Calculated properties

According to r²SCAN+U, orthorhombic GdFeO3 has a computed energy gap of 2.69 eV. In the lab, it shows a band gap of 2.21 eV (powder, UV-vis absorption). At the DFT-HSE06 level, Cu3AsS4 (space group Pmn21) shows a computed smallest valence-to-conduction band separation at the same k-point of 0.94 eV. Measurements on Cu3AsS4 (Pmn21) find a smallest direct gap of 1.44 eV (optical and photocurrent spectra). At the r²SCAN, at 300 K with vibrations level, La1 Ni2 P2 (space group I4/mmm) shows a vibrationally corrected r²SCAN volume at room temperature of 16.16 Å³/atom. Experimentally, it has a volume of 15.47 Å³/atom (diffraction). According to DFT-HSE06, O2 Po1 (space group Fm-3m) has a computed energy gap of 2.59 eV.